Compound, Space group, Case, Functional, Remark, Result, measured
CsBe2I5, C2, -, AM05, -, calculated lowest direct band-gap energy E_dir 4.075 eV, -
GeHfO4, Amm2, -, r2SCAN meta-GGA, -, ΔH_f -2.66 eV/atom, -
Li5HF4, R-3m, +1.5% biaxial strain in the (0001) plane, DFT-LDA, -, volume 7.8 Å³ per atom, -
β-Ge3N4, -, +1% biaxial strain in the (11-20) plane, HSE06 hybrid DFT, doubtful, directional harmonic mean hole mass ⟨1/m_h*⟩⁻¹ 2.542 mₑ, -
BaSrAs2O6, Cm, -, DFT (PBEsol), -, volume 14.4 Å³ per atom, -
MnNi2 intermetallic, P21/m, +3% uniaxial strain along [100], DFT (PBEsol), -, total magnetic moment per atom 0.00 Bohr magnetons per atom, -
strontium rhodium iridium germanide SrRhIrGe2, I-4m2, +1% biaxial strain in the (110) plane, N12, -, volume 18.7 Å³ per atom, -
K2PdO2, Immm, -, r2SCAN meta-GGA, -, ρ_calc 4.453 g cm⁻³; average nearest-neighbor distance ⟨d_NN⟩ 2.335 Å; lattice parameter a 3.137 Å; b 6.053 Å; c lattice constant 8.507 Å; mean K-site bond distance (CN = 17) 3.178 Å, "density = 4.436 g/cm³ (X-ray density, X-ray diffraction), a = 8.523, b = 6.089, c = 3.119 Å (X-ray diffraction, on the paper's own axes)"
potassium barium bismuth oxide KBa2BiO5, Immm, -1.5% biaxial strain in the (010) plane, MACE-MPA-0 (machine-learned potential), -, volume 19.5 Å³ per atom, -
vanadium germanide V5Ge, Cmmm, +1.5% biaxial strain in the (100) plane, HSE06 hybrid DFT, -, calculated E_g 0.00 eV, -
copper niobium oxide CuNb13O33, C2/m, +4.5% biaxial strain in the (100) plane, HSE06 hybrid DFT, -, first-shell Cu bond distance (max.) 1.821 Å; ε_⊥ (normal to the (100) plane) -3.270 %, -
VW3S7Te, P3m1, -, r2SCAN+D3(BJ), -, total magnetic moment per atom 0.08 Bohr magnetons per atom, -
L10 MnGa, P4/mmm, +1% uniaxial strain along [110], DFT (PBEsol), not the ground state, volume 12.7 Å³ per atom, -
C8H6Br2N2, Pca21, -, rVV10, -, lowest optical phonon frequency at Γ (imaginary shown as negative) 22.24 1/cm, -
calcium palladium oxide CaPdO3, P63/mmc, at 12 GPa, r2SCAN meta-GGA, -, directional harmonic mean hole mass ⟨1/m_h*⟩⁻¹ 1.923 mₑ, -
Ta2Se3, P21/m, -0.75% biaxial strain in the (100) plane, r2SCAN meta-GGA, -, first-shell Se bond distance (max.) 3.049 Å; ε_⊥ (normal to the (100) plane) 0.465 %, -